formula & symmetry & case & method & result & experimental value \\
\hline
Ra₂ThTiO₆ & Fm3̄m & - & r2SCAN meta-GGA & density 8.64 g/cm³; energy above competing phases 67 meV/atom; cohesive energy 6.48 eV/atom & - \\
KCrF₃ & P3₁21 & - & GGA-PBE & density 3.25 g/cm³; energy above competing phases 119 meV/atom; cohesive energy 4.17 eV/atom & - \\
ThMn12B6 & C2/m & - & r2SCAN meta-GGA & volume 11.3 Å³/atom & - \\
BaTcSi & P4/nmm & - & GGA-PBE & formation energy -0.30 eV/atom & - \\
Ba3CdTa2O9 & P-3m1 & - & r2SCAN meta-GGA & density 7.84 g/cm³; energy above competing phases -49 meV/atom; cohesive energy 6.31 eV/atom & - \\
Fe5Ir3 & Im-3m & - & GGA-PBE & density 13.56 g/cm³; energy above competing phases 73 meV/atom; cohesive energy 5.82 eV/atom; states at Fermi level 0.63 per eV per atom & - \\
GaAsO3 & R-3 & start: r²SCAN & G₀W₀@r²SCAN & least direct gap by G0W0 from r2SCAN 6.15 eV; excess of the least direct gap over the band gap by G0W0 from r2SCAN 0.19 eV & - \\
TlAu₃Se₂ & P3̄m1 & - & HSE06 hybrid DFT & volume 29.3 Å³/atom & - \\
Ti₆CdPb & Amm2 & - & r2SCAN meta-GGA & net magnetic moment 0.00 μB/atom & - \\
Mn5SiC & Cmcm & - & r2SCAN meta-GGA & net magnetic moment 0.76 μB/atom & Mn5SiC (Cmc21): net moment = 0.3 μB/atom (at 3 K, by magnetisation measurements, on a powder) \\
Rb₂ReF₆ & Fm3̄m & - & r²SCAN+rVV10 & largest atomic moment 1.46 μB; magnetisation 0.00 T; lead of parallel spins over the best other order -1 meV per magnetic atom & - \\
Sc₃Ti₂Pt₃ & P6₃/mcm & - & r2SCAN meta-GGA & largest atomic moment 0.54 μB; magnetisation 0.18 T; size of the spin polarisation at Fermi level 6 % & - \\
NaSiH₃ & Cm & - & r2SCAN meta-GGA & density 1.23 g/cm³; energy above competing phases 32 meV/atom; cohesive energy 2.64 eV/atom & - \\
RbAlF₄ & Pmmn & - & HSE06 hybrid DFT & computed least direct gap 9.62 eV & - \\
CaLu₂HfO₆ & P1̄ & - & r²SCANh & computed band gap 6.29 eV & - \\
Cs₄CaCdO₄ & P2₁2₁2 & - & r2SCAN meta-GGA & computed band gap 2.54 eV & - \\